- Ni(111) slab with an adatom, reaction Ni* + 2 PF3(g) → Ni(PF3)2(g) at the added Ni atom (originally bonded to 3 Ni), simulation cell with a 1.30 nm² cross-section parallel to the surface: RPBE//r2SCAN+rVV10 (remark: not checked against measurements) overall reaction energy per removed atom -0.14 eV
- Br-terminated Si(100)-(2×1) (one Br per dimer atom), etch step (*Si)2(*SiBr)SiBr + HCl(g) → (*Si)2SiBrCl + *SiHBr (HCl breaking the Si-Si dimer bond), computational cell spanning 1.18 nm² in the surface plane: RPBE//r2SCAN+rVV10 (remark: not checked against measurements) binding energy of the reactant to the surface (negative if bound) 0.03 eV, ΔE_rxn from isolated reactants to product 1.39 eV
- a-Al2O3 between platinum (111) contacts, Al atom (bonded to 3 O at 1.75 to 1.80 Å and 2 Pt at 2.55 to 2.73 Å; 2.2 Å into the amorphous Al2O3 from the electrode's outer plane) in a stack: r2SCAN ΔSCF (remark: atoms' shifts narrowly missed their lab check; one small model of the interface; the oxide's binding energies are probably too high) Al 2p binding energy relative to the Fermi level, calibrated to one measured line 73.27 eV
- Li2AuGa (F-43m): r2SCAN unit cell dimension a 6.1713 Å [measured: a = 6.188 Å (diffraction)]
- Ge impurity replacing Zr at the 180° DW on (010) in the polar o-phase (Pca2_1) of ZrO2, tetragonal mode preserved across the wall, polar layers in registry, charge state 0, defect at (0, 0, 0) in the nonpolar parent cell, one defect per 54 Å² of wall, wall motion with O remaining inside its cation tetrahedron: HSE06 on r2SCAN+rVV10 geometries (remark: not checked against measurements) domain-wall motion barrier without the defect, for the same wall area 0.041 eV
- selenium adatom on a free-standing trigonal-prismatic (2H) MoSe2 monolayer: r2SCAN+rVV10 (remark: not checked against measurements) binding energy of the free neutral atom to the sheet (positive if bound) 1.39 eV
- reaction of Zr(OH)3-NHZr(OH)3 (a model cluster for the oxidized zirconium nitride surface) with H2O2 in water that breaks the Zr–N bond without O–O cleavage, 3 additional explicit waters, etchant concentration 1 mol/L, via initial coordination of the entering group to the metal: PBE0-D3(BJ)/SMD//B3LYP-D4 (remark: this method missed its lab check; no saddle was found, so a constrained structure stands in for it; includes the metal's uptake of water; the metal may hold too few waters; forms with a further bridge, which can be much lower, were left out) Gibbs free energy of the first transition state (Zr-O bond formation) relative to the separated reactants at 25 °C -95.2 kJ/mol, G(TS4) − G(separated reactants) for Zr-N cleavage at 25 °C -91.2 kJ/mol
- sapphire (Al2O3), O_{i}, charge +2, spin 1, about C1 symmetry, nucleus: O with 4 Al at 1.87 to 2.02 Å, 2.19 Å from the atom with the most spin: r2SCAN on HSE06 geometries (remark: a lower, rearranged state exists; the ground state is unsure; in a test radical the isotropic part was over 25% off the all-electron value) ¹⁷O A_iso -17.5 MHz, ¹⁷O anisotropic HFCC A_aniso (A∥ = A_iso + 2A_aniso) -17.0 MHz
- Ru (P63/mmc, hexagonal), jump of one solute Pt atom into a neighboring Ru vacancy, migration path of 2.7 Å, initial-to-final site vector (1, 1, 0) in crystal coordinates: PBEsol + a wind-force scattering model (remark: the same calculation in r2SCAN missed its lab check; its sign is often wrong in transition metals) electron-wind coefficient K = Z*_wind ρ for current along the jump (negative for a push along the electron flow) -25 μΩ-cm
- α-cristobalite SiO2(101) surface with 4.9 single silanol groups per nm², O atom (in C2H7O2Si; bonded to H and O; accepting an H bond from O, donating an H bond to O) of the adsorbed product of the step O-SiMe2(NMe2)* + H2O2 → O-SiMe2(OOH)* + HNMe2 (earlier: SiMe2(NMe2)2 binds at O-H and loses NMe2 as HNMe2), coverage 0.61 × 10¹⁴ cm⁻²: r2SCAN on r2SCAN+rVV10 geometries (remark: the product may have lower forms; less sure, as electrons probably drifted into a level that the hole pulls down) Bader charge on O in the core-hole state, including the charge of the hole -0.47 e, screening electrons gained by the adsorbate with the core hole (Bader count, which overstates charge transfer) 0.11
- amorphous GaZnO_x (Ga/Zn = 5/1), O atom (neighbours Ga at 1.82 Å (which has 4 O), Ga at 1.84 Å (5 O), Ga at 1.90 Å (4 O); 2.58 Å from the defect) at interstitial H (charge -1; as H on metal; nearest metals Ga at 1.6 Å, Ga at 2.5 Å, Ga at 2.8 Å, Ga at 3.0 Å and Ga at 3.3 Å): r2SCAN (remark: not checked against measurements; a learned potential made the glass; usually not the lowest form at this charge; without the cell's charged background, about 0.2 eV higher per unit of positive charge; with the core hole its sign may differ) ΔEB(O 1s, initial state) with respect to the pristine-film O average -0.65 eV, initial-state contribution to the O 1s binding energy shift, referenced to the same atom with no defect present -0.64 eV
- Ag at the coincidence interface of Mo(110) with Al-terminated α-Al2O3(0001), one solute atom per 0.77 nm², matched at 11:4 surface cells, rotated by 7.1°, Al2O3 strained by 2.4% and -3.9%: RPBE (remark: the same calculation in r2SCAN missed its lab check; an idealized interface, with no sites tried inside the Al2O3; the cell's two interfaces act on each other across the thin layer) solute-induced change in the work of separation per solute atom in the Rice-Wang model, solute on the Mo side after fracture (negative = embrittling) -1.48 eV
- NH3* decomposition to NH2* and H* on the (111) face of iridium carrying 3.1 acetylacetonate groups per square nanometer, 1.61 nm² cell, acac: acetylacetonate: optB88-vdW//rev-vdW-DF2 (remark: the same calculation in rev-vdW-DF2 missed its lab check on clean surfaces' barriers; the layer has a lower arrangement that the search missed; the layer rearranges into a lower form than its reference; the search may have missed a lower arrangement of the layer; the clean surface's cell may differ in width) transition-state destabilisation relative to the clean surface, both energies referenced to the gas (positive = less stable) 0.43 eV
- O vacancy with added H near the interface of SiO2 on the polar faces of 4H-SiC, in a-SiO2 0.9 Å from interface 1, the Si-face 4H-SiC(0001)/a-SiO2 interface: HSE06 (remark: one site in one model; the passivant doesn't stay bonded at the defect; this method missed its lab check) isotropic Si-29 hyperfine coupling constant of the atom with the largest spin density, charge state +2 -441.9 MHz
- CaAu (Cmcm, orthorhombic), lattice constants a < c < b: RPBE + Boltzmann transport with electron-phonon scattering (remark: the same calculation in r2SCAN missed its lab check) electrical resistivity due to phonon scattering at 295 K, current along a 22.7 μΩ-cm, phonon-limited electrical resistivity along b at 295 K 17.4 μΩ-cm, electron-phonon resistivity at 295 K along [001] 10.2 μΩ-cm, electron-phonon resistivity ρe-ph at 295 K (inverse of the orientationally averaged conductivity) 15.0 μΩ-cm, EMFP at 295 K (ρλ product / phonon-limited resistivity) 9.63 nm
- rock-salt phase of MgO, (001) epitaxial film at a biaxial misfit strain of +2%, I4/mmm phase: HSE06 on r2SCAN+rVV10 geometries (remark: not checked against measurements) calculated band gap 6.32 eV
- the aqueous cleavage of the Ge-Ge bond of GeH3-GeH3 (a cluster model of germanium) by F⁻, 3 further explicit waters, etchant at 1 mol/L, direct path with no adduct: B3LYP-D4/C-PCM (remark: this method missed its lab check; ωB97M-V's barriers for Ge and SiGe are far above those from measured etch rates) free-energy increase ΔG at 25 °C between the two states identified by ωB97M-V as setting the barrier 161.4 kJ/mol
- Al3Y (P63/mmc, hexagonal), C_{i}: RPBE (remark: not checked against measurements) defect formation energy relative to the lowest-energy C site at the Al-rich limit where a native defect becomes spontaneous 0.00 eV, defect formation energy relative to the lowest-energy C site at the Y-rich limit where a native defect becomes spontaneous 0.00 eV, formation energy relative to the most stable C site, at the midpoint of the chemical potential range 0.00 eV
- 2H-WS2 (P63/mmc, hexagonal), N_{S}–C_{S} pair, 2H polytype, at the measured lattice, charge -1, atom: N with 1 C at 1.68 Å and 3 W at 2.04 Å, part of the defect: r2SCAN ground-state partial charge on nitrogen from Bader analysis -1.10 e
- cubic diamond (C), Ca_{C}: G0W0@r2SCAN + r2SCAN relaxation energies (remark: not converged with the cell's size; the host's gap may be too narrow; not checked against measurements) (-/2-) CTL above the VBM 4.31 eV
- a 2-atom Au cluster on a free monolayer of MoS2, with one top S in 16 missing, lowest form found, unreacted with the surface: HSE06+D3(BJ)//r2SCAN+rVV10 (remark: the same calculation in r2SCAN+rVV10 missed its lab check; each separated part has a vacancy of its own) energy released per atom when isolated adatoms aggregate into the cluster (positive if exothermic) -0.67 eV, binding energy of one atom to the rest of the adsorbed cluster, relative to an isolated adatom (positive if bound) -1.33 eV
- slab model of the orthorhombic Pca21 ZrO2 (010) surface (free-standing, 6 cation layers), c as the polar axis, uptake of 2 HCl per surface in a 27 Å² cell: r2SCAN+rVV10 (remark: not checked against measurements) effective CN in cation plane 1, numbered from the surface inward and averaged over both faces 6.7, effective CN in cation plane 2, numbered from the surface inward and averaged over both faces 6.8, effective CN in cation plane 3, numbered from the surface inward and averaged over both faces 6.8
- amorphous SiOCN (hydrogen content 11 at.%, cell composition Si40O40N18C10H14), reaction Si-O + NH3 → Si-NH2 + H-O of one molecule with one Si-O bond, at a single typical bond 1.63 Å long, where the attacked Si has 1 Si–O, 2 Si–N and 1 Si–C bonds and the leaving O has 2 O–Si bonds 114° apart: PBE0-D3(BJ) on r2SCAN+rVV10 geometries (remark: the glass is a bond-switching model) calculated supercell bandgap at the Γ point prior to insertion of the molecule 6.67 eV, calculated Γ-point band gap of the supercell in the pre-reaction complex 6.71 eV, calculated Eg(Γ) at the transition state 6.44 eV, calculated Γ–Γ gap of the periodic cell in the product configuration 6.59 eV
- Ge, Ge_{i}, lowest-energy structure taken separately for each charge: HSE06 hydrostatic strain-induced shift in formation energy for charge state q = +2 at ΔV/V = -1.5%, with EF at the valence band maximum 168 meV, hydrostatic strain-induced shift in formation energy for charge state q = +2 at ΔV/V = +1.5%, with EF at the valence band maximum -161 meV, E_f(ε) − E_f(0) for charge state q = +2 with EF at the VBM, biaxial strain ε = -2% in the (001) plane, most favorable orientation 490 meV, E_f(ε) − E_f(0) for charge state q = +2 with EF at the VBM, biaxial strain ε = +2% in the (001) plane, most favorable orientation 74 meV, formation enthalpy change of the defect in charge state +2 with uniaxial loading along [110] to -1% strain, preferred orientation, Fermi energy at the valence-band edge 205 meV, formation enthalpy change of the defect in charge state +2 with uniaxial loading along [110] to +1% strain, preferred orientation, Fermi energy at the valence-band edge 17 meV
- Cu2O(100) with a bridging OH density of 5.6 nm⁻², as a model of the native oxide on Cu, reaction [C4H9S]* + HfCl4 → Cl* + [C4H9S]HfCl3 at a full inhibitor layer of butanethiol (bound by BuSH + OH* → C4H9S* + H2O; 5.6 per nm²), 10 Pa gas pressure, 1.43 nm² cell: transition-state theory on optB88-vdW//r2SCAN+rVV10 (remark: not checked against measurements; from a constrained structure, not a true saddle; the final products' energy is unknown; with estimated vibrations) log10 of the site-normalised net rate (s⁻¹) at 150 °C, parallel reactions not considered -44.2, log10 of the site-normalised net rate (s⁻¹) at 250 °C, parallel reactions not considered -35.8, log10 of the site-normalised net rate (s⁻¹) at 350 °C, parallel reactions not considered -30.1
- the gas-phase oxidative addition CuCp + NH3 → CuH(NH2)Cp: transition-state theory with Eckart tunneling on ωB97M-V//ωB97X-D3(BJ) (remark: this method missed its lab check on rates; needs a change of spin, so may be far slower; may be far slower at low pressure; the pair may be trapped as a complex; a path in another spin may be far faster) triplet-channel log_10(reaction probability per collision) at 100 °C and p → ∞ -35.5, triplet-channel log_10(reaction probability per collision) at 200 °C and p → ∞ -28.6, triplet-channel log_10(reaction probability per collision) at 300 °C and p → ∞ -24.0, triplet-channel log_10(reaction probability per collision) at 400 °C and p → ∞ -20.7
- amorphous InGaZnO4 generated with a cooling rate of 270 K/ps, O atom (bonded to 2 Ga and 2 Zn; 3.60 Å from the defect) at interstitial H (charge -1; as a hydroxyl; nearest metals Zn at 2.5 Å, In at 2.5 Å, In at 2.7 Å, Zn at 2.7 Å and Zn at 2.8 Å): r2SCAN (remark: not checked against measurements; a learned potential made the glass; the structure isn't a minimum in HSE06; it may ionize in a larger cell; metals trap two of the electrons, and in HSE06 such forms are almost never as stable as charge +1; includes a lasting rearrangement of the glass; without the cell's charged background, about 0.2 eV higher per unit of positive charge; with the core hole its sign may differ) ΔEB(O 1s, initial state) with respect to the pristine-film O average 0.55 eV, initial-state contribution to the O 1s binding energy shift, referenced to the same atom with no defect present 0.16 eV
- oxygen vacancy in amorphous In–Ga–Zn–O (In:Ga:Zn = 4:2:3), structure 4, 168 atoms per cell: HSE06 (relaxed in HSE06) (remark: a learned potential made the glass; not checked against measurements; the RPA puts such levels lower in energy) CTL (+2/0) depth from the CBM, most stable site at each charge -0.29 eV
- zinc-blende GeSi (F-43m), La on Ge's site: DD-RSH-CAM nearest-neighbour distance dNN of La (neighbour: Si), charge +1 2.79 Å, lanthanum displacement from the lattice site in the +1 charge state 1.25 Å, nearest-neighbour distance dNN of La (neighbour: Si), charge 0 2.80 Å, lanthanum displacement from the lattice site in the 0 charge state 1.23 Å, nearest-neighbour distance dNN of La (neighbour: Si), charge -1 2.79 Å, lanthanum displacement from the lattice site in the -1 charge state 1.20 Å
- clean m-HfO2(001), surface O atom (bonded to 4 Hf; 2.0 Å below the surface's top heavy atom; one of 4 alike): HSE06 ΔSCF on r2SCAN+rVV10 geometries (remark: its lab check passed, but had no case like this; the surface is metastable, as it has a lower form) O 1s photoelectron peak position on a vacuum-referenced binding-energy scale calibrated with one experimental line 536.37 eV, EB(O 1s) − EB(substrate O 1s) 0.32 eV
- wurtzite GaN with Mg on 6.25% of the cation sites and W on 2.08% of the cation sites, stress-free, one quasi-random Ga44Mg3WN48 cell: HSE06 (remark: not checked against measurements) electromechanical coupling coefficient k_t² 1.8 %
- the reaction CHOH* → CH* + OH* on Si-terminated NbSi2(10-12): harmonic transition-state theory on optB88-vdW//rev-vdW-DF2 (remark: the same calculation in rev-vdW-DF2 missed its lab check on barriers; the surface itself rearranges) log10(k1/s⁻¹), forward step, T = 200 °C 7.5, log10(k1/s⁻¹), forward step, T = 300 °C 8.5, log10(k1/s⁻¹), forward step, T = 400 °C 9.3